First-principles data

According to r2SCAN, LiInS2 (I4/mcm) has a hole effective mass (harmonic mean over directions) of 0.734 mₑ.
According to r2SCAN, BaScZn (P4/mmm) has a formation enthalpy of 0.03 eV atom⁻¹.
According to PBEsol, BeCuAgSnTe4 (I-4) has a bulk modulus B0 of 52 GPa.
According to r2SCAN, stannite Cu2ZnGeS4 (-1% equibiaxial strain in (001)) (remark: without LO-TO splitting) has a top zone-centre optical mode of 378 cm^-1.
In experiments on CaO (Fm-3m) at ambient pressure, the static permittivity is 11.1 (infrared dielectric response). At the LDA level, rock-salt CaO (Fm-3m) (12 GPa) shows a total (electronic + ionic) dielectric constant of 12.5.
At the SG4 level, Ru3Ni3Ge2Si (P-62m) shows a mean atomic volume of 12.3 A^3/atom.
According to DD-RSH-CAM, Mg4Hg2Te5S (P1) has a computed band gap of 2.08 eV.
According to HSE06, Rb2MnI5Br (I4mm) (remark: doubtful: it includes the strain energy of another functional's geometry) has a formation enthalpy of -1.06 eV atom⁻¹.
At the r2SCAN level, K3RbMgAs2 (R3m) (remark: doubtful) shows a mean clamped-ion dielectric constant of 4.977 and a static refractive index n(0) averaged over directions of 2.231.
Experiment gives unstrained SrHfO3 (orthorhombic perovskite, Pnma) a static permittivity of 26.2 (300 K, parallel-plate capacitance). According to r2SCAN, tetragonal SrHfO3 (I4/mcm) (+2% equibiaxial strain in (001)) has a total (electronic + ionic) dielectric constant of 71.4.
At the PBEsol level, CsAlC2O6 (R-3) (remark: doubtful) shows a me* of 1.54 mₑ.
According to PBEsol, TiNiGa (P-62m) (remark: without LO-TO splitting) has a top zone-centre optical mode of 273 cm^-1.
According to rVV10, Ge2SSe2Te (P3m1) has a formation enthalpy of -0.08 eV atom⁻¹.
According to PBEsol+D3(BJ), HgZn3Se2Te2 (Cm) has a mean atomic volume of 25.8 A^3/atom.
At the LDA level, Fe6ZnGe (P4/mmm) shows a total magnetic moment per atom of 1.68 Bohr magnetons per atom.
At the HSE06 level, Be2PbS3 (P-3m1) shows a density of states within about 0.2 eV of the Fermi energy of 0.042 states/eV per atom.
According to PBEsol, Sr2AuN (R3m) (remark: without LO-TO splitting) has a top zone-centre optical mode of 362 cm^-1.
According to r2SCAN, NbRu4Mo (P-6m2) has an electrical resistivity at 300 K of 15.1 μΩ cm.
According to HSE06, In3Ga2P4Sb (R3m) has a mean atomic volume of 25.2 A^3/atom.
At the HSE06 level, SrPb2SnO (P4/mmm) shows a mean atomic volume of 25.6 A^3/atom.
According to MACE-MPA-0 (machine-learned potential), LuScCu2O2Te2 (P4mm) has a lowest ω_opt(Γ) (< 0 if imaginary) of 25.25 cm^-1.
At the PET-MAD-S 1.6 (machine-learned potential) level, Cs2MgI3Cl (Immm) shows a mean atomic volume of 41.7 A^3/atom.
According to HSE06, BaSrPd4Sn4 (P-1) (remark: doubtful) has an excess enthalpy over a mechanical mixture of C2/m BaPd2Sn2 and C2/m SrPd2Sn2 of 3.661 meV per atom.
At the MACE-MPA-0 (machine-learned potential) level, RbAuO2 (Cmcm) shows a formation enthalpy of -0.93 eV atom⁻¹.